First-principles data

Task: estimate the DFT (PBE) result for TaMoCo₃Ni₃ in No. 6 (-1.5% biaxial strain in the (001) plane).
Answer: maximum distance from Mo to its first-shell neighbors 2.637 Å and (001) out-of-plane strain 1.228 %

Task: estimate the CHGNet 0.3.0 (machine-learned potential) result for Ta2O5 in Pmmn (-1.5% biaxial strain in the (001) plane).
Answer: elastic strain energy 8.779 meV per atom and mean in-plane stress σ∥ (positive = tensile) -6.371 GPa

Task: estimate the DFT (PBEsol) result for cubic perovskite CaHfO3 in Pm-3m.
Answer: calculated density 6.604 g/cm3, average nearest-neighbour interatomic distance 2.199 Å, length of lattice vector a 4.062 Å and average distance from the Hf site to its 6 nearest neighbors 2.031 Å

Task: estimate the r2SCAN meta-GGA result for ordered Zr₀.₅Ti₀.₅Si in No. 47.
Answer: D(E) averaged from about 0.2 eV below to about 0.2 eV above EF 0.459 states/eV per atom and mean Fermi velocity ⟨vF⟩ 4.966 10⁵ m/s

Q: What does HSE06 hybrid DFT give for ordered RuPtGe₀.₅Si₁.₅ in No. 6 (remark: doubtful: the step to a band edge, which was taken from another method's bands, may not hold here)?
A: The theoretical VBM–CBM gap is 0.00 eV.

Q: What does r2SCAN meta-GGA give for MgCd3ZnTe5 in Cm?
A: The shortest Mg–X distance (X in the first shell) is 2.783 Å and the maximum distance from Mg to its first-shell neighbors is 2.804 Å.

Q: What does DFT (PBE) give for ordered Ge₁.₅Si₁.₅N₄ in No. 174 (-2% biaxial strain in the (0001) plane)?
A: The elastic strain energy is 13.28 meV per atom and the mean in-plane stress σ∥ (positive = tensile) is -9.280 GPa.

Task: estimate the DFT (PBE) result for ordered PbZr₀.₅Ti₀.₅O₃ in No. 25 (remark: doubtful).
Answer: orientationally averaged effective hole mass (harmonic average) 0.576 m0

Task: estimate the DFT-LDA result for TiCrRu₂N₂ in No. 99.
Answer: D(E) averaged from about 0.2 eV below to about 0.2 eV above EF 1.232 states/eV per atom

Q: What does HSE06 hybrid DFT give for Li₂H₂SbCl in No. 6 (at 7.5 GPa)?
A: The theoretical VBM–CBM gap is 0.00 eV.

Q: What does MACE-MPA-0+D3(BJ) (machine-learned potential) give for tetragonal strontium hafnate?
A: The energy relative to the Cmcm phase is 2.25 meV per atom.

Task: estimate the MACE-MPA-0 (machine-learned potential) result for ordered ZnS₀.₅Se₀.₅ in No. 156.
Answer: frequency of the lowest Γ-point optical mode (negative values denote imaginary frequencies) 62.98 1/cm

Task: estimate the Stillinger-Weber (force field) result for ordered Hg₀.₁₂₅Zn₀.₈₇₅Se₀.₅S₀.₅ in No. 6 (+2% biaxial strain in the (001) plane).
Answer: elastic strain energy 7.617 meV per atom and mean in-plane stress σ∥ (positive = tensile) 2.729 GPa

Q: What does DFT (PBE) give for W₃Al in No. 71 (+3.6% uniaxial strain along [001], other dimensions held)?
A: The theoretical VBM–CBM gap is 0.00 eV.

Q: What does PET-OMAD-S (machine-learned potential) give for ScInAlN₃ in No. 8 (-1.2% biaxial strain in the (001) plane)?
A: The elastic strain energy is 2.839 meV per atom and the mean in-plane stress σ∥ (positive = tensile) is -2.966 GPa.

Q: What does HSE06 hybrid DFT give for a nanosheet of gallium selenide (+1% biaxial strain in its plane)?
A: The E_vac − E_VBM is 6.33 eV.

Q: What does HSE03 give for a nanosheet of CdPbO₂ (-2% biaxial strain in its plane)?
A: The theoretical VBM–CBM gap is 2.16 eV.

Task: estimate the SevenNet-0 (machine-learned potential) result for CdSiO3 in C2/m.
Answer: average volume per atom 11.0 Å³ per atom
When CdSiO3 (P21/c) is measured, the volume is 12.62 Å³/atom (293 K, diffraction).

Task: estimate the HSE06@PBE result for cesium tetrachloromercurate in No. 4 (+1.6% biaxial strain in the (010) plane, other dimensions held).
Answer: theoretical VBM–CBM gap 4.34 eV

Task: estimate the PET-OMat-S (machine-learned potential) result for MnP-type NiSi in Pnma (+0.8% biaxial strain in the (001) plane).
Answer: average volume per atom 12.2 Å³ per atom
In experiments on unstrained NiSi (Pnma), the volume is 12.10 Å³/atom (diffraction).

Task: estimate the GLLB-SC result for boron nitride in No. 42.
Answer: theoretical VBM–CBM gap 6.02 eV
Experimentally, BN (hexagonal, P63/mmc) has a band gap of 5.8 eV (direct).

Task: estimate the DFT (PBE) result for FePtNi₆ in No. 123.
Answer: D(E) averaged from about 0.2 eV below to about 0.2 eV above EF 1.250 states/eV per atom, degree of spin polarisation around EF -66.32 % and largest local magnetic moment (spin contribution) 2.872 μB

Q: What does WC give for GaAl2NAs2 in P3m1?
A: The average volume per atom is 18.7 Å³ per atom.

Q: What does DFT (PBE) give for ordered Al₁.₅Ga₀.₅O₃ in No. 146?
A: The average volume per atom is 9.1 Å³ per atom.

Task: estimate the SevenNet-l3i5 (machine-learned potential) result for cupric oxide in No. 131.
Answer: G_VRH 22.30 GPa, Hill-averaged Young's modulus 63.52 GPa, elastic stiffness constant C11 196.1 GPa, elastic stiffness constant C12 70.03 GPa, elastic stiffness constant C13 118.7 GPa and elastic stiffness constant C33 318.2 GPa
Experiment gives CuO (C2/c) a shear modulus of 47 GPa (polycrystal, measured elastic data extrapolated to full density) and a Young's modulus of 125 GPa (polycrystal, measured elastic data extrapolated to full density).

Q: What does EAM (force field) give for CoNi₄Cu₅ in No. 187?
A: The compression modulus is 129 GPa.

Task: estimate the DFT (PBE) result for YFe₂ in No. 194 (spins ferromagnetic).
Answer: theoretical VBM–CBM gap 0.00 eV

Task: estimate the PET-MAD-S 1.6 (machine-learned potential) result for SrLa2P2Cl2 in Cc (remark: without LO-TO splitting).
Answer: top zone-centre optical mode 297 1/cm

Q: What does PBE+D3(BJ) give for PdAsSe in No. 71 (at 5 GPa)?
A: The average volume per atom is 17.1 Å³ per atom.
In the lab, PdAsSe (P213) at ambient pressure shows a volume of 18.87 Å³/atom (diffraction).

Q: What does DFT (PBEsol) give for Ta₂NbRu₃ in No. 123?
A: The out-of-plane (c-axis) ρλ product is 11.26 10⁻¹⁶ Ω m².

Q: What does DFT (PBEsol) give for Li5BiO in F-43m (at 8 GPa)?
A: The average volume per atom is 13.7 Å³ per atom.

Q: What does WC give for NaAgO in P4/mmm?
A: The frequency of the lowest Γ-point optical mode (negative values denote imaginary frequencies) is 73.16 1/cm.